First-principles data

Formula & Space group & Functional & Remark & ΔHf [eV per atom] & expt. \\
\hline
VOF3 & P21/c & PBE+D3(BJ) & - & -2.59 & - \\
Ga2NP & P-3m1 & r²SCAN & doubtful: it includes the strain energy of another functional's geometry & 0.33 & - \\
Eu2Rh3Zn2Al7 & Cmcm & PBE+U & - & -0.59 & - \\
CsLaTi2Te6 & P-6m2 & SevenNet-l3i5 (machine-learned potential) & - & -0.89 & - \\
Ca2TiSnO6 & Fm-3m & MACE-MPA-0+D3(BJ) (machine-learned potential) & - & -2.84 & - \\
ScGa4Al3N8 & Pm & LDA & doubtful: it includes the strain energy of another functional's geometry & -1.43 & - \\
KSb2NbO6 & P4mm & LDA & doubtful: it includes the strain energy of another functional's geometry & -1.96 & - \\
Hf4CoSb2 & I4/mcm & PBE & - & -0.48 & - \\
CdZn4O5 & R3m & MACE-MPA-0 (machine-learned potential) & - & -1.46 & - \\
LaZrNO2 & Pmma & rSCAN & doubtful: it includes the strain energy of another functional's geometry & -2.98 & - \\
Ta2NbSi6 & C222 & PET-OMat-S (machine-learned potential) & - & -0.49 & - \\
SnSiC2 & P-3m1 & PET-OMAD-S (machine-learned potential) & doubtful: it includes the strain energy of another functional's geometry & 0.84 & - \\
SnMoSSe3 & P3m1 & PBEsol & doubtful: it includes the strain energy of another functional's geometry & -0.32 & - \\
Cd4Hg4Te7Se & P3m1 & PBEsol & - & -0.26 & - \\
CaCuO2 & P4/mmm & SevenNet-l3i5 (machine-learned potential) & - & -1.78 & - \\
Ti3Mo4 & C2/m & SCAN & doubtful: it includes the strain energy of another functional's geometry & -0.14 & - \\
Ru2CoPtSi8 & P2/m & LDA & - & -0.45 & - \\
Hf2CSi & Pmmn & PBE & - & -0.65 & - \\
Ca4SeTe3 & P-4m2 & rVV10 & doubtful: it includes the strain energy of another functional's geometry & -1.49 & - \\
La5YO9 & P3m1 & MACE-MPA-0+D3(BJ) (machine-learned potential) & - & -3.68 & - \\
pyrochlore Lu2Zr2O7 & Fd-3m & SevenNet-0 (machine-learned potential) & - & -3.43 & - \\
MgZnGa4O8 & F-43m & PBE & - & -1.95 & - \\
CsCl-type IrAl & - & BLYP & - & -1.03 & formation enthalpy -185 kJ/mol (give or take 0.018, by direct synthesis calorimetry) \\
CuInF4 & R-3m & SevenNet-l3i5 (machine-learned potential) & - & -1.91 & - \\